crystal	symmetry	method	mean atomic volume [Å^3/atom]	experiment
Ca6Sn2P	P-62m	DFT-r2SCAN	30	-
MnYGe	P4/nmm	DFT-r2SCAN	20	MnYGe (Pnma): volume = 19.69 Å³/atom (diffraction)
Zn₂CaSr₂	P4/mbm	DFT-r2SCAN	33	-
Pd₂Ni₂VHf₂As₄	Pm	DFT-r2SCAN	16	-
V₂Al₂Rb₂O₉	P1̄	DFT-r2SCAN	17	-
C₉H₄S₄	C2/c	r2SCAN+rVV10	13	-
Ga₄Na₃RbSe₆	C2/m	r2SCAN+rVV10	25	-
CuY₈Ge₅	I4̄	DFT-r2SCAN	25	-
GaPTeSe3	P1	r2SCAN+rVV10	28	-
GaNi₅S	P4/mmm	DFT-r2SCAN	11	-
Au₅AgPd₄	P4/mmm	DFT-r2SCAN	17	-
K2BaZn2O4	C2/m	DFT-r2SCAN	18	-
Ga₆MgCa₂	P3̄m1	DFT-r2SCAN	20	-
ZnBiO₂F	P4mm	DFT-r2SCAN	14	-
AlNiDy	P6̄2m	DFT-r2SCAN	18	-
Pt₆Pd₂Fe	P4₂/mnm	DFT-r2SCAN	15	-
Zn₆Au₂Sr	P4/mmm	DFT-r2SCAN	18	-
Rh₈Y₃Sr	R3m	DFT-r2SCAN	18	-
MnPd2Te3	C2/m	DFT-r2SCAN	24	-
Ga₂Ca₅Sb₆	Pbam	r2SCAN+rVV10	29	-
Cu₂SrTe₂	P3̄m1	r2SCAN+rVV10	25	-
Pd₄ZrMg₅	P4/mmm	DFT-r2SCAN	17	-
Sc2PtGa3	Pmm2	DFT-r2SCAN	18	-
NbCo4Rh	F-43m	DFT-r2SCAN	12	-
InY₄La₁₅	P4/mmm	DFT-r2SCAN	36	-
YLa₃Rb₄S₈	R3̄m	r2SCAN+rVV10	30	-
Ti5NbAl2	I4/mmm	DFT-r2SCAN	17	-
U₃In₂Se₆	C2/m	r2SCAN+rVV10	31	-
CrF5	C2/c	r2SCAN+U+rVV10	12	-
Ag2Au9Sn	P4/mmm	DFT-r2SCAN	18	-
Ga₆GeTe₁₀	C2	r2SCAN+rVV10	31	-
C₈H₈F₄I₂N₂	P2₁/c	r2SCAN+rVV10	13	volume = 13.28 Å³/atom (90 K, diffraction)